chalcopyrite CdSiAs2 (space group I-42d), on the r2SCAN structure | evGW0 | calculated least direct gap: 1.55 eV; vs experiment: band gap 1.6 eV (chalcopyrite, 298 K)
long-period superstructure ε-Cu3Sn | LDA | lattice constant a: 5.383 Å | lattice constant b: 47.263 Å | lattice constant c: 4.196 Å; vs experiment: a = 5.521, b = 47.781, c = 4.334 Å (293 K, diffraction, on the paper's own axes)
tetragonal KO2 (space group I4/mmm) | vdW-DF-cx | spin moment of O: 0.33 μB
Th3Si2 (space group P4/mbm) | RPBE | net magnetic moment: 0.00 μB/atom
cubic ZrW2O8 (space group P2_13), structure relaxed at the r²SCAN level | PBE0 | calculated least direct gap: 6.04 eV; vs experiment: band gap 4.0 eV (powder)
NaVSi2O6 pyroxene | B3LYP | spin moment of V: 1.52 μB
hexagonal perovskite Ba3MgSb2O9 | RPBE (remark: of the electrons alone, at long wavelengths) | refractive index: 1.99 | birefringence: 0.0459
olivine Mg2SiO4 | r²SCAN | cohesive energy: 5.86 eV per atom
K3Nb2AsSe11 (space group Cc) | r²SCAN | volume: 28.9 Å³/atom; vs experiment: volume 27.76 Å³/atom (diffraction)
monoclinic GaTe | BLYP (remark: it relaxed far from the starting structure) | static dielectric constant: 6.8; vs experiment: static permittivity 9.66 (monoclinic, in the basal plane)
quartz-type GeO2 | PBE | lattice constant a: 5.091 Å | lattice constant c: 5.766 Å; vs experiment: a = 4.98 Å (quartz)
chalcopyrite ZnSnP2 (space group I-42d) | BEEF-vdW | formation energy: -0.22 eV/atom; vs experiment: formation enthalpy -86.6 kJ/mol
rock-salt EuTe (space group Fm-3m) | HSEsol | highest phonon at Γ with LO-TO splitting: 143 cm⁻¹ | LO phonon at Γ: 143 cm⁻¹; vs experiment: EuTe (phase not stated): zone-centre LO phonon 145 cm⁻¹ (1.8 K, resonant Raman scattering)
rock-salt CeN, structure relaxed at the r²SCAN level | HSE06 | calculated band gap: 0.00 eV; vs experiment: band gap 0 eV (a metal, no gap)
K4Nb6O17 (space group Pna21) | PBE+D3 (remark: the highest of several in any direction) | LO phonon at Γ: 917 cm⁻¹
B2 NiGa (space group Pm-3m) | r2SCAN+rVV10 | volume: 11.8 Å³/atom; vs experiment: volume 12.02 Å³/atom (diffraction)
Zr2Co (space group I4/mcm) | revPBE | net magnetic moment: 0.00 μB/atom
BeAl2O4 (space group Pnma) | r2SCAN+D4 | bulk modulus: 239 GPa; vs experiment: bulk modulus 240 GPa (single crystal, aggregate average of measured single-crystal elastic constants)
beta-LiGaO2 | MS2 | elastic constant C33: 160 GPa | elastic constant C44: 50.2 GPa | elastic constant C66: 51.9 GPa
MgO | r²SCAN | longitudinal speed of sound: 9.89 km/s | transverse speed of sound: 6.17 km/s | Debye temperature: 963 K; vs experiment: longitudinal speed of sound 9.68 km/s (periclase, 298 K, isotropic average from elastic moduli), transverse speed of sound 6.04 km/s (rock salt, polycrystal), Debye temperature 946 K (periclase, single crystal)
γ-CuI (space group F-43m) | r2SCAN+D4 (remark: without LO-TO splitting) | highest zone-center phonon frequency: 136 cm-1; vs experiment: highest zone-centre phonon 133 cm⁻¹ (single crystal, 80 K, Raman)
Bi4Si3O12 (space group I-43d) | HSEsol | elastic constant C33: 147 GPa | elastic constant C44: 55.6 GPa | elastic constant C66: 55.6 GPa
corundum-type Co4Nb2O9 | B3LYP | calculated least direct gap: 3.52 eV
Tl2CdSnSe4 (space group I-42m) | LDA | volume: 25.9 Å³/atom